Formula; Space group; Case; Method; Remark; Ionization energy [eV]; observed
ordered MoS1.5Te0.5; -; atomically thin sheet; EV93; doubtful; 5.63; -
Al2SiTe; I-42d; (110) surface, 14.7 Å film; r2SCAN+SOC; -; 5.10; -
orthorhombic germanium(II) oxide; Pmn21, #31; atomically thin sheet, number of layers: 1; DFT-LDA; -; 6.06; -
GeS; R3m; (11-20) surface, 9.4 Å film; DFT-LDA; -; 4.88; GeS (orthorhombic (GeS-type, Pnma)): ionisation energy 5.7 eV (photoemission)